Calculated properties

* Ca2Al2Se5 (space group P-3m1), +1.5% biaxial strain in the (0001) plane: rVV10 average volume per atom 27 Å3/atom
* Ru2SrGeAs (space group I4mm): r2SCAN meta-GGA average volume per atom 19 Å3/atom
* hexagonal delafossite CuScO2, -3% uniaxial strain along [1-100]: r2SCAN+D3(BJ)-ATM average volume per atom 12 Å3/atom; vs experimental value: unstrained CuScO2 (P63/mmc): volume 12.77 Å³/atom (50 K, diffraction)
* SnHgAg2TeSe3 (space group Cm): PET-OMat-S (machine-learned potential) average volume per atom 31 Å3/atom
* Ge2BiAsSe5 (space group Cm): PET-OMat-S (machine-learned potential) average volume per atom 27 Å3/atom
* CuAu (space group Pmma): DFT (PBEsol) average volume per atom 14 Å3/atom; vs experimental value: CuAu (P4/mmm): volume 14.39 Å³/atom (diffraction)
* ZnNi2La2 (space group Immm): PET-OMat-S (machine-learned potential) average volume per atom 21 Å3/atom
* BaNa2P2 (space group I4/mmm): SCAN average volume per atom 25 Å3/atom
* SrBi2Sc2O7 (space group R32): r2SCAN+D3(BJ) average volume per atom 18 Å3/atom
* PbNb2O6 (space group C2/m): HSE06 hybrid DFT average volume per atom 15 Å3/atom; vs experimental value: PbNb2O6 (R3m): volume 13.62 Å³/atom (diffraction)
* YVO4 (space group I41/amd): PET-OMat-S (machine-learned potential) average volume per atom 14 Å3/atom; vs experimental value: volume 13.28 Å³/atom (diffraction)
* TiWGe2Si2 (space group F222): r2SCAN meta-GGA average volume per atom 15 Å3/atom
* B20 AlPt, +1.2% uniaxial strain along [111]: TPSS average volume per atom 15 Å3/atom
* BaCdTe2 (space group I-4m2): WC average volume per atom 35 Å3/atom
* ordered Lu2Pt2Al0.5Ga0.5 (space group C2/m): r2SCAN+SOC average volume per atom 20 Å3/atom
* MgGeN2 (space group R3m), +0.5% uniaxial strain along [0001]: AM05 average volume per atom 12 Å3/atom
* BiAu2In (space group Pm), at 2 GPa: DFT (PBEsol) average volume per atom 22 Å3/atom
* ordered Sc0.5Ga0.25Al0.25N (space group I-4): DFT (PBEsol) average volume per atom 12 Å3/atom
* ordered BeZn0.5Hg0.5S2 (space group P-42m), +1% biaxial strain in the (001) plane: r2SCAN meta-GGA average volume per atom 18 Å3/atom
* Al3Zn2Mg (space group P2/m): DFT (PBEsol) average volume per atom 16 Å3/atom
* HgCa2O3 (space group R-3m): SCAN+rVV10 average volume per atom 16 Å3/atom
* Al5GaP6 (space group P-4m2): r2SCAN+rVV10 average volume per atom 20 Å3/atom
* CuPd2Ca2 (space group Immm): PET-OMAD-S (machine-learned potential) average volume per atom 20 Å3/atom
* Al3WHf2 (space group R-3m), +3% uniaxial strain along [0001]: r2SCAN+SOC average volume per atom 18 Å3/atom